First-principles data

Task: estimate the SCAN result for Ru2Pt in Immm, orthorhombic.
Answer: density of states within about 0.2 eV of the Fermi energy 0.715 states/eV per atom and average band velocity magnitude at EF 5.408 10⁵ m/s

Task: estimate the revPBE result for Cd2SeTe in P-6m2.
Answer: density of states within about 0.2 eV of the Fermi energy 0.144 states/eV per atom

Task: estimate the r2SCAN meta-GGA result for AlW3Mo4 in P2, monoclinic (+3.6% shear, axes [010] and [100]).
Answer: density of states within about 0.2 eV of the Fermi energy 0.515 states/eV per atom, strain energy per atom 7.074 meV/atom and σ_shear 4.017 GPa

Task: estimate the PBE+D3(BJ) result for CuAlO2 in P4/mmm, tetragonal (remark: doubtful).
Answer: density of states within about 0.2 eV of the Fermi energy 0.263 states/eV per atom

Task: estimate the DFT-LDA result for Ti4C3 in R3m, rhombohedral.
Answer: density of states within about 0.2 eV of the Fermi energy 0.391 states/eV per atom

Task: estimate the GGA-PBEsol result for Cr3Fe3Bi2 in P-6m2, hexagonal.
Answer: density of states within about 0.2 eV of the Fermi energy 0.971 states/eV per atom, spin polarization around the Fermi energy -22.76 % and maximum local spin moment 2.329 μ_B

Q: What does PW91 give for Ni3B in R-3c, rhombohedral (lattice fixed to that of Ni3C) (remark: doubtful)?
A: The density of states within about 0.2 eV of the Fermi energy is 0.466 states/eV per atom.

Q: What does DFT-LDA give for hexagonal MnNiGe in P63/mmc (-1% biaxial strain in the (0001) plane)?
A: The density of states within about 0.2 eV of the Fermi energy is 0.682 states/eV per atom, the spin polarization around the Fermi energy is -12.54 % and the maximum local spin moment is 2.484 μ_B.

Task: estimate the GGA-PBEsol result for YTiFe4 in F-43m, cubic (remark: doubtful).
Answer: density of states within about 0.2 eV of the Fermi energy 0.805 states/eV per atom, spin polarization around the Fermi energy 15.35 % and maximum local spin moment 1.823 μ_B

Q: What does r2SCAN meta-GGA give for SrPbNb2O6 in I-42m, tetragonal?
A: The density of states within about 0.2 eV of the Fermi energy is 0.336 states/eV per atom.

Task: estimate the GGA-PBEsol result for CoNi2Sn6 in I4/mmm, tetragonal.
Answer: density of states within about 0.2 eV of the Fermi energy 0.397 states/eV per atom

Task: estimate the GGA-PBEsol result for NiAg3 in Cmmm, orthorhombic (remark: doubtful).
Answer: density of states within about 0.2 eV of the Fermi energy 0.590 states/eV per atom and average band velocity magnitude at EF 4.654 10⁵ m/s

Q: What does GGA-PBEsol give for MgAu4Sn in F-43m, cubic?
A: The density of states within about 0.2 eV of the Fermi energy is 0.349 states/eV per atom.

Q: What does PBE+SOC give for Sc2AlGaP4 in P4/mmm?
A: The density of states within about 0.2 eV of the Fermi energy is 0.272 states/eV per atom.

Q: What does revPBE give for Ag3Cu3Sn2 in Pm, monoclinic (+3% (001) biaxial strain, out-of-plane dimension fixed)?
A: The density of states within about 0.2 eV of the Fermi energy is 0.309 states/eV per atom and the direction-averaged in-plane stress σip (positive for tension) is 4.599 GPa.

Task: estimate the r2SCAN+SOC result for NbW in Pm-3m, cubic (12 GPa) (remark: doubtful: the k-mesh, or the interpolation on it, may be too coarse).
Answer: density of states within about 0.2 eV of the Fermi energy 0.522 states/eV per atom

Task: estimate the DFT-LDA result for ScZnTlC2 in P-4m2 (at 15 GPa) (remark: doubtful).
Answer: density of states within about 0.2 eV of the Fermi energy 0.088 states/eV per atom

Task: estimate the GGA-PBEsol result for WNBr in Cmmm.
Answer: density of states within about 0.2 eV of the Fermi energy 0.671 states/eV per atom

Q: What does GGA-PBEsol give for GeV3C3Sn in Pmm2 (at 4 GPa)?
A: The density of states within about 0.2 eV of the Fermi energy is 0.515 states/eV per atom.

Q: What does GGA-PBE give for CoPt3GeSi3 in Pm (at 8 GPa)?
A: The density of states within about 0.2 eV of the Fermi energy is 0.282 states/eV per atom.

Task: estimate the DFT-LDA result for Co3Ir in P4/mmm, tetragonal (lattice fixed to that of Co3Cu).
Answer: density of states within about 0.2 eV of the Fermi energy 1.310 states/eV per atom, average band velocity magnitude at EF 3.092 10⁵ m/s, spin polarization around the Fermi energy -17.44 % and maximum local spin moment 1.616 μ_B

Q: What does GGA-PBEsol give for rhombohedral LiNiO2 (-0.8% (0001) biaxial strain)?
A: The density of states within about 0.2 eV of the Fermi energy is 0.591 states/eV per atom, the average band velocity magnitude at EF is 1.685 10⁵ m/s, the spin polarization around the Fermi energy is 99.90 %, the maximum local spin moment is 0.736 μ_B, the strain energy per atom is 1.297 meV/atom and the direction-averaged in-plane stress σip (positive for tension) is -2.790 GPa.

Q: What does GGA-PBEsol give for RuPtNi6 in Pmm2, orthorhombic?
A: The density of states within about 0.2 eV of the Fermi energy is 1.628 states/eV per atom, the spin polarization around the Fermi energy is -28.83 % and the maximum local spin moment is 0.812 μ_B.

Task: estimate the GGA-PBE result for LiOsPb2O6 in Fm-3m.
Answer: density of states within about 0.2 eV of the Fermi energy 0.330 states/eV per atom

Task: estimate the GFN1-xTB (tight binding) result for Nb2Se5 in I4/mmm, tetragonal (2 GPa) (remark: doubtful: it relaxed to a cell whose proportions differ from the given one's by over 8%).
Answer: density of states within about 0.2 eV of the Fermi energy 0.898 states/eV per atom

Q: What does r2SCAN meta-GGA give for Cu4MgPb in P-6m2, hexagonal (10 GPa)?
A: The density of states within about 0.2 eV of the Fermi energy is 0.164 states/eV per atom.

Q: What does DFT-LDA give for WGa3 in I4/mmm?
A: The density of states within about 0.2 eV of the Fermi energy is 0.728 states/eV per atom and the average band velocity magnitude at EF is 3.497 10⁵ m/s.

Q: What does GGA-PBEsol give for Heusler YbAu2In (-1.5% (111) biaxial strain)?
A: The density of states within about 0.2 eV of the Fermi energy is 0.374 states/eV per atom, the average band velocity magnitude at EF is 9.872 10⁵ m/s, the strain energy per atom is 4.428 meV/atom and the direction-averaged in-plane stress σip (positive for tension) is -2.372 GPa.

Q: What does rSCAN give for Li2AuAgSn2 in P-6m2, hexagonal (+1% (0001) biaxial strain)?
A: The density of states within about 0.2 eV of the Fermi energy is 0.255 states/eV per atom.

Q: What does PBE+D2 give for NbSbCl in R3m?
A: The density of states within about 0.2 eV of the Fermi energy is 0.511 states/eV per atom and the average band velocity magnitude at EF is 4.325 10⁵ m/s.

When ScAl3 (Pm-3m) is measured, the shear modulus is 68 GPa and the Young's modulus is 166 GPa (L1_2, 298 K).
Q: What does GGA-PBEsol give for L12 ScAl3 in Pm-3m?
A: The density of states within about 0.2 eV of the Fermi energy is 0.329 states/eV per atom, the average band velocity magnitude at EF is 7.154 10⁵ m/s, the polycrystalline shear modulus in the Voigt-Reuss-Hill approximation is 73.26 GPa, the VRH-averaged elastic modulus E is 173.5 GPa, the C11 is 184.8 GPa and the C12 is 44.97 GPa.

Task: estimate the GGA-PBE result for RuRh in R-3m (-0.75% biaxial strain in the (11-20) plane) (remark: doubtful: the average over energy may be far from the value at the Fermi level itself, and can even change the other way).
Answer: density of states within about 0.2 eV of the Fermi energy 1.053 states/eV per atom